DFT results

ScSi2TaO8 (I-4), Zr substituting for Sc, 1 in 4; DSH; calculated energy gap between occupied and unoccupied states: 0.000 eV; net magnetic moment of the simulation cell (spin only): 1 μB; highest spin moment of any atom: 0.137 μB
ZnCdSn2O6 (R3); LAK (remark: doubtful: it includes the strain energy of another functional's geometry); ΔH_mix relative to CdSnO3 (R3c) and ZnSnO3 (R3c): 16.67 meV atom⁻¹
Ni5Si, film, in (010) orientation,, thickness ≈ 11 Å, Co substituted for the outermost Ni; DFT-LDA; magnetization M: 0.44 μ_B/atom
VRh5, film, in (010) orientation,, thickness ≈ 11 Å, Ir substituted for the outermost Rh; HSE; calculated band gap Eg: 0.00 eV
In5As3Sb2 (C2/m), neutral interstitial hydrogen, vs. pure elements, 30 atoms/cell; HSE (remark: doubtful: it includes the strain energy of another functional's geometry); ΔEf: 0.30 eV
CuH (P63mc); PET-OMAD-S (machine-learned potential); atomic volume: 7.7 A^3/atom [expt.: volume = 8.36 Å³/atom (diffraction)]
SnGeTe3 (P-31m), sheet, 1 layer; r2SCAN+rVV10 (remark: doubtful); work function: 5.00 eV
Mg2Au2Ag (P4/mbm); SevenNet-0 (machine-learned potential); K0: 72 GPa